| formula | symmetry | case | functional | volume per atom [Å3/atom] | measured |
|---|---|---|---|---|---|
| Be10O7N2 | R3m, rhombohedral | - | PBE | 7 | - |
| MoOsSi | Pnma, orthorhombic | - | r²SCAN | 14 | - |
| Lu2CdTe4 | Fd-3m, cubic | - | r2SCAN+rVV10 | 34 | - |
| cesium trichlorochromate(II) | Pm-3m, cubic | - | r2SCAN+rVV10 | 25 | CsCrCl3 (P63mc): volume 28.38 Å³/atom (diffraction) |
| Cr2B | I4/mcm | - | r²SCAN | 9 | volume 9.67 Å³/atom (diffraction) |
| NaFePO5 | P1 | - | r2SCAN+U | 12 | - |
| lithium antimony hexafluoride | R-3, rhombohedral | - | r2SCAN+rVV10 | 12 | - |
| MnTiI4 | R-3m, rhombohedral | - | r2SCAN+U+rVV10 | 34 | - |
| Cs2K3AgAs2 | P6_3/mmc, hexagonal | - | r2SCAN+rVV10 | 38 | - |
| ordered RbI0.75Br0.25 | R-3m, rhombohedral | - | r2SCAN+rVV10 | 46 | - |
| vanadous chloride | Pbcm, orthorhombic | - | r2SCAN+U+rVV10 | 22 | - |
| Sc5Ga3 | Pbam, orthorhombic | - | r²SCAN | 20 | - |
| Ti4MnBi2 | I4/mcm, tetragonal | - | r2SCAN+rVV10 | 20 | - |
| HfMoGe | Pnma, orthorhombic | no spin | r²SCAN | 17 | - |
| UPS | I4mm, tetragonal | - | PBE | 19 | UPS (P4/nmm): volume 19.34 Å³/atom (diffraction) |
| Pb2GaTaO6 | Fm-3m, cubic | no spin | r²SCAN | 13 | - |